P2O3 (Fdd2, orthorhombic)
functional: PBEsol
remark: doubtful
a-axis length: 5.208 angstrom
c: 8.351 angstrom

YZrAs (P4/nmm)
functional: r2SCAN
a-axis length: 4.120 angstrom
c: 7.914 angstrom
calculated density: 6.306 g cm⁻³
average distance from each atom to its closest neighbor: 2.946 angstrom

GaBP2 (R3m, rhombohedral), (0001) plane strained biaxially by +3%
functional: r2SCAN
a-axis length: 3.634 angstrom
c: 17.44 angstrom
calculated density: 3.559 g cm⁻³
average distance from each atom to its closest neighbor: 2.097 angstrom
min. B–1NN distance: 1.959 angstrom
largest B–ligand distance in the first coordination shell: 2.185 angstrom

KMgBi (P4/nmm, tetragonal)
functional: HSE06
a-axis length: 4.898 angstrom
c: 8.447 angstrom
calculated density: 4.465 g cm⁻³
average distance from each atom to its closest neighbor: 3.220 angstrom
average distance from K to its 9 nearest neighbors: 3.754 angstrom
observed: a = 4.881, c = 8.377 Å (295 K, powder X-ray diffraction)

CsZn4BiAs2 (P4/mmm, tetragonal)
functional: r2SCAN
a-axis length: 4.267 angstrom
c: 11.15 angstrom
calculated density: 6.157 g cm⁻³
average distance from each atom to its closest neighbor: 2.723 angstrom
min. Cs–1NN distance: 3.822 angstrom
largest Cs–ligand distance in the first coordination shell: 4.267 angstrom

In2Ga3P3As2 (R3m), +0.5% biaxial strain in the (11-20) plane
functional: r2SCAN
a-axis length: 4.051 angstrom
c: 50.00 angstrom
calculated density: 4.797 g cm⁻³
average distance from each atom to its closest neighbor: 2.435 angstrom
min. As–1NN distance: 2.445 angstrom
largest As–ligand distance in the first coordination shell: 2.647 angstrom

Cd2HgZnS4 (R3m, rhombohedral)
functional: HSE06
a-axis length: 4.082 angstrom
c: 40.21 angstrom
calculated density: 5.314 g cm⁻³
average distance from each atom to its closest neighbor: 2.473 angstrom
min. Cd–1NN distance: 2.526 angstrom
largest Cd–ligand distance in the first coordination shell: 2.546 angstrom

BaHfS3 (C2/m, monoclinic)
functional: r2SCAN
a-axis length: 12.04 angstrom
unit-cell edge length b: 6.917 angstrom
c: 6.303 angstrom
calculated density: 5.303 g cm⁻³
average distance from each atom to its closest neighbor: 2.664 angstrom
conventional unit cell angle β: 100.7 deg

Cs2Pb2BrCl5 (Cm, monoclinic)
functional: r2SCAN
a-axis length: 14.55 angstrom
unit-cell edge length b: 4.378 angstrom
c: 11.00 angstrom
calculated density: 4.441 g cm⁻³
average distance from each atom to its closest neighbor: 3.026 angstrom
conventional unit cell angle β: 90.37 deg

ScInN2 (P3m1, trigonal), at a pressure of 4 GPa
functional: r2SCAN
a-axis length: 3.534 angstrom
c: 5.400 angstrom
calculated density: 5.340 g cm⁻³
average distance from each atom to its closest neighbor: 2.106 angstrom
min. In–1NN distance: 2.138 angstrom
largest In–ligand distance in the first coordination shell: 2.169 angstrom

Cd5Sn3Se8 (R-3m, rhombohedral)
functional: r2SCAN
a-axis length: 8.236 angstrom
c: 20.07 angstrom
calculated density: 6.547 g cm⁻³
average distance from each atom to its closest neighbor: 2.876 angstrom
min. Se–1NN distance: 2.844 angstrom
largest Se–ligand distance in the first coordination shell: 2.972 angstrom

CsRbPtC2 (P3m1, trigonal)
functional: HSE06
a-axis length: 5.581 angstrom
c: 5.225 angstrom
calculated density: 5.154 g cm⁻³
average distance from each atom to its closest neighbor: 2.207 angstrom
average distance from Rb to its 9 nearest neighbors: 3.499 angstrom

PdSe2Br6 (P-1, triclinic)
functional: r2SCAN+D3(BJ)
a-axis length: 4.595 angstrom
unit-cell edge length b: 7.121 angstrom
c: 8.902 angstrom
calculated density: 4.470 g cm⁻³
average distance from each atom to its closest neighbor: 2.375 angstrom
min. Pd–1NN distance: 2.412 angstrom

NiAs-type AuSn, (0001) plane strained biaxially by -2.4%
functional: r2SCAN
a-axis length: 4.254 angstrom
c: 5.700 angstrom
calculated density: 11.74 g cm⁻³
average distance from each atom to its closest neighbor: 2.839 angstrom
min. Au–1NN distance: 2.839 angstrom
largest Au–ligand distance in the first coordination shell: 2.850 angstrom
observed: unstrained AuSn (NiAs type, P63/mmc): a = 4.31, c = 5.5 Å (composition may deviate from nominal); unstrained AuSn (δ, NiAs type, P63/mmc): density = 11.74 g/cm³

FeAsTe (P21/c), -2% uniaxial strain along [010]
functional: HSE06
a-axis length: 6.169 angstrom
unit-cell edge length b: 5.987 angstrom
c: 6.200 angstrom
calculated density: 8.241 g cm⁻³
average distance from each atom to its closest neighbor: 2.378 angstrom
min. Te–1NN distance: 2.527 angstrom
observed: unstrained FeAsTe (arsenopyrite type, P21/c): density = 7.98 g/cm³ (298 K, X-ray density)

LiYS2 (I41/amd, tetragonal)
functional: HSE06
a-axis length: 5.409 angstrom
c: 11.16 angstrom
calculated density: 3.256 g cm⁻³
average distance from each atom to its closest neighbor: 2.705 angstrom

Sr2ZnCd3Ge2Si2 (C2, monoclinic)
functional: r2SCAN
a-axis length: 6.413 angstrom
unit-cell edge length b: 10.84 angstrom
c: 6.417 angstrom
calculated density: 5.802 g cm⁻³
average distance from each atom to its closest neighbor: 2.719 angstrom
conventional unit cell angle β: 90.22 deg

CaMg2Bi2 (P-3m1), -1.5% biaxial strain in the (0001) plane
functional: r2SCAN
a-axis length: 4.676 angstrom
c: 7.770 angstrom
calculated density: 5.718 g cm⁻³
average distance from each atom to its closest neighbor: 2.967 angstrom
min. Bi–1NN distance: 2.884 angstrom
largest Bi–ligand distance in the first coordination shell: 3.295 angstrom
observed: unstrained CaMg2Bi2 (Al2CaSi2 type, P-3m1): density = 5.8 g/cm³ (direct density measurement); unstrained CaMg2Bi2 (CaAl2Si2 type, trigonal, P-3m1): a = 4.733, c = 7.678 Å (300 K, neutron powder diffraction)

orthorhombic CaCl2 (Pnnm, orthorhombic)
functional: r2SCAN
a-axis length: 6.238 angstrom
unit-cell edge length b: 6.493 angstrom
c: 4.158 angstrom
calculated density: 2.188 g cm⁻³
average distance from each atom to its closest neighbor: 2.745 angstrom
minimum nearest-neighbour distance for Ca: 2.745 angstrom
observed: a = 6.24, c = 4.2 Å (on the paper's own axes), density = 2.15 g/cm³ (hydrophilite)

CaMgTl2BrCl5 (P1, triclinic)
functional: PBEsol
a-axis length: 7.028 angstrom
unit-cell edge length b: 7.032 angstrom
c: 7.306 angstrom
calculated density: 4.555 g cm⁻³
average distance from each atom to its closest neighbor: 2.667 angstrom
min. Ca–1NN distance: 2.674 angstrom

AgAlS2 (P-4m2)
functional: r2SCAN
a-axis length: 3.730 angstrom
c: 6.094 angstrom
calculated density: 3.898 g cm⁻³
average distance from each atom to its closest neighbor: 2.344 angstrom
average distance from Ag to its 4 nearest neighbors: 2.555 angstrom
observed: AgAlS2 (chalcopyrite, I-42d): density = 3.93 g/cm³ (298 K)

V3Te2 (I4/mmm, tetragonal)
functional: rVV10
a-axis length: 3.323 angstrom
c: 18.10 angstrom
calculated density: 6.783 g cm⁻³
average distance from each atom to its closest neighbor: 2.698 angstrom

YbNi4Au (F-43m, cubic)
functional: PBEsol
remark: doubtful
a-axis length: 6.839 angstrom
observed: a = 6.969 Å (MgSnCu4 type, X-ray powder diffraction)

HgSiPH (P3m1, trigonal)
functional: r2SCAN+rVV10
a-axis length: 3.489 angstrom
c: 7.861 angstrom
calculated density: 5.223 g cm⁻³
average distance from each atom to its closest neighbor: 2.070 angstrom

alpha-As2Te3, (001) plane strained biaxially by +2%
functional: HSE06+D3
a-axis length: 14.75 angstrom
unit-cell edge length b: 4.072 angstrom
c: 9.791 angstrom
calculated density: 6.049 g cm⁻³
average distance from each atom to its closest neighbor: 2.684 angstrom
min. Te–1NN distance: 2.623 angstrom
observed: As2Te3 (C2/m): a = 14.4 Å (300 K, on the paper's own axes); unstrained As2Te3 (monoclinic, C2/m): density = 6.25 g/cm³

Cd5SSe3Te (R3m, rhombohedral), uniaxial strain ε = +2.4% along [11-20]
functional: r2SCAN
a-axis length: 4.347 angstrom
c: 53.17 angstrom
calculated density: 5.395 g cm⁻³
average distance from each atom to its closest neighbor: 2.643 angstrom
min. S–1NN distance: 2.539 angstrom
largest S–ligand distance in the first coordination shell: 2.630 angstrom

Hf3ZrCN3 (Immm)
functional: r2SCAN
a-axis length: 4.566 angstrom
unit-cell edge length b: 4.567 angstrom
c: 9.167 angstrom
calculated density: 11.83 g cm⁻³
average distance from each atom to its closest neighbor: 2.259 angstrom

Ti2FeAl3 (R-3m, rhombohedral)
functional: PBEsol
a-axis length: 5.052 angstrom
c: 11.90 angstrom
calculated density: 4.404 g cm⁻³
average distance from each atom to its closest neighbor: 2.591 angstrom
average distance from Ti to its 16 nearest neighbors: 2.957 angstrom

MgYScAl (F-43m, cubic)
functional: r2SCAN
a-axis length: 7.150 angstrom
calculated density: 3.365 g cm⁻³
average distance from each atom to its closest neighbor: 3.096 angstrom

SrIrSi (P4/nmm, tetragonal)
functional: r2SCAN
a-axis length: 4.096 angstrom
c: 8.805 angstrom
calculated density: 6.921 g cm⁻³
average distance from each atom to its closest neighbor: 2.673 angstrom

CaNiCu2 (R3m)
functional: r2SCAN
a-axis length: 4.093 angstrom
c: 14.41 angstrom
calculated density: 5.382 g cm⁻³
average distance from each atom to its closest neighbor: 2.467 angstrom

velikite (Cu2HgSnS4), (001) plane strained biaxially by -1.5%
functional: r2SCAN
a-axis length: 5.504 angstrom
c: 11.15 angstrom
calculated density: 5.650 g cm⁻³
average distance from each atom to its closest neighbor: 2.348 angstrom
min. S–1NN distance: 2.297 angstrom
largest S–ligand distance in the first coordination shell: 2.559 angstrom
observed: unstrained Cu2HgSnS4 (stannite, I-42m): a = 5.566, c = 10.88 Å (300 K); unstrained Cu2HgSnS4 (tetragonal, I-42m): density = 5.56 g/cm³ (directly measured, not X-ray)